First-principles data

PBEsol run on Al₃GaN₃P in No. 156, (112̄0)-oriented surface, thickness t = 4.9 Å finished: electron affinity (EA) = 3.81 eV
LDA run on C₂SiTi in No. 186, (101̄0)-oriented surface, thickness t = 14.0 Å finished: electron affinity (EA) = 4.57 eV
LDA run on KLaO₆Ti₂ in No. 121, (100)-oriented surface, thickness t = 10.9 Å finished: electron affinity (EA) = 4.18 eV
PBE run on Al₃Ga₂InTe₆, neutral V_{Te} defect (next to 3 Al) in a sheet, supercell of 36 atoms (remark: doubtful) finished: electron affinity (EA) = 4.35 eV
MS2 run on Ga2Al2GeO8 in C2/m, (001) surface, 22.9 Å film finished: electron affinity (EA) = 5.12 eV
HSE06@PBE run on GeSi₃ in No. 160, (112̄0)-oriented surface, H-terminated 15.5 Å slab finished: electron affinity (EA) = 3.42 eV
PBE run on Ag₂S in No. 63, (010)-oriented surface, thickness t = 14.8 Å finished: electron affinity (EA) = 4.24 eV [experimental value: Ag2S (P21/c): electron affinity 3.66 eV]
r2SCAN+D3(BJ)-ATM run on MgO₃Ti, neutral Mg_{Ti} defect in a sheet, supercell of 30 atoms (remark: doubtful) finished: electron affinity (EA) = 4.79 eV
HSE06@PBE run on wurtzite ZnO in P63mc, (10-10) surface, 5.6 Å film finished: electron affinity (EA) = 4.32 eV [experimental value: electron affinity 4.6 eV ((10-10) face)]
WC run on Al6Te3SeS2, sheet (remark: doubtful) finished: electron affinity (EA) = 3.81 eV
LAK run on β-AlGaO₃ in No. 12, (100)-oriented surface, thickness t = 5.9 Å finished: electron affinity (EA) = 3.52 eV
PBEsol run on SiGeO4 in Cmmm, (010) surface, 9.3 Å film finished: electron affinity (EA) = 5.77 eV
PBE+D3(BJ) run on 24H-CdI₂, two-dimensional (2D) nanosheet, layer number N = 1 finished: electron affinity (EA) = 3.85 eV
PBEsol run on 2H-SiC in P63mc, (10-10) surface, 10.7 Å film, hydrogen-capped finished: electron affinity (EA) = 2.36 eV
PBEsol run on TiSiN2O in Cc, (010) surface, 8.7 Å film finished: electron affinity (EA) = 3.37 eV
BLYP run on wurtzite ZnTe in P63mc, (11-20) surface, 6.4 Å film finished: electron affinity (EA) = 2.69 eV [experimental value: ZnTe (cubic, F-43m): electron affinity 3.53 eV (298 K)]
PBEsol run on wurtzite CdS, (112̄0)-oriented surface, thickness t = 6.2 Å finished: electron affinity (EA) = 4.07 eV [experimental value: CdS (P63mc): electron affinity 4.5 eV (approximate value)]
PBE+D3(BJ) run on Bi₃SbSe₃Te₃ in No. 6, two-dimensional (2D) nanosheet, layer number N = 1 (remark: doubtful) finished: electron affinity (EA) = 4.79 eV
HSE06 run on CuPt-ordered AsIn₂P, (112̄0)-oriented surface, thickness t = 6.3 Å finished: electron affinity (EA) = 4.38 eV
HSE06@PBE run on t-O₂Zr, (100)-oriented surface, thickness t = 9.0 Å finished: electron affinity (EA) = 1.44 eV [experimental value: O2Zr (phase not stated): electron affinity 2.07 eV]
r2SCAN+D3(BJ) run on Hf₂S₆Sn in No. 12, two-dimensional (2D) nanosheet, layer count 2 finished: electron affinity (EA) = 5.52 eV
RPBE+D3 run on S₅Se₃Sn₄, two-dimensional (2D) nanosheet (remark: doubtful) finished: electron affinity (EA) = 5.13 eV
PBE+D3(BJ) run on Ga₂SeTe in No. 186, two-dimensional (2D) nanosheet, layer count 3 (remark: doubtful) finished: electron affinity (EA) = 3.85 eV
PBE run on As₄In₅N in No. 160, (112̄0)-oriented surface, thickness t = 8.5 Å finished: electron affinity (EA) = 4.42 eV